Computed values

With SevenNet-l3i5 (machine-learned potential), we obtain for SnCd4S3Te2 (space group #107) (remark: doubtful: it relaxed to a cell whose proportions differ from the given one's by over 8%) a volume of 26 Å³ per atom.

With PET-MAD-S 1.6 (machine-learned potential), we obtain for MoTiN2 (space group #164) a volume of 10 Å³ per atom.

With PBE+D3(BJ), we obtain for WMo2ReS8 (space group Pmm2) (+0.75% uniaxial strain along [001]) a volume of 17 Å³ per atom.

With GFN1-xTB (tight binding), we obtain for ZrTi3O8 (space group P-4m2) (+3% uniaxial strain along [001]) a volume of 11 Å³ per atom.

With GFN1-xTB (tight binding), we obtain for GeSi3 (space group #115) (-4.5% equibiaxial strain in (001)) a volume of 21 Å³ per atom.

With rigid-ion Morse (force field), we obtain for BaSrZr2O6 (space group Amm2) (remark: doubtful) a volume of 15 Å³ per atom.

With PET-OMat-S (machine-learned potential), we obtain for SnSb2Se2Te2 (space group #166) (-0.8% equibiaxial strain in (0001)) a volume of 29 Å³ per atom.

With PET-OMat-S (machine-learned potential), we obtain for monoclinic zirconium molybdate (space group #15) (-1.5% equibiaxial strain in (010)) a volume of 13 Å³ per atom. As measured, unstrained ZrMo2O8 (C2/c) has a volume of 13.00 Å³/atom (diffraction).

Calculations on alpha-molybdenum monoboride (+2% equibiaxial strain in (100)) with PET-OMAD-S (machine-learned potential) yield a volume of 10 Å³ per atom. In experiments on unstrained MoB (I41/amd), the volume is 10.23 Å³/atom (diffraction).

Calculations on Hf3SnSe8 (space group C2/m) with PET-MAD-S 1.6 (machine-learned potential) yield a volume of 25 Å³ per atom.

Calculations on ZnY4As4O (space group #215) with DFT-PBEsol yield a volume of 21 Å³ per atom.

With DFT-r2SCAN, we obtain for La2TaNbO8 (space group C2) (-0.75% biaxial strain in the (100) plane) a volume of 14 Å³ per atom.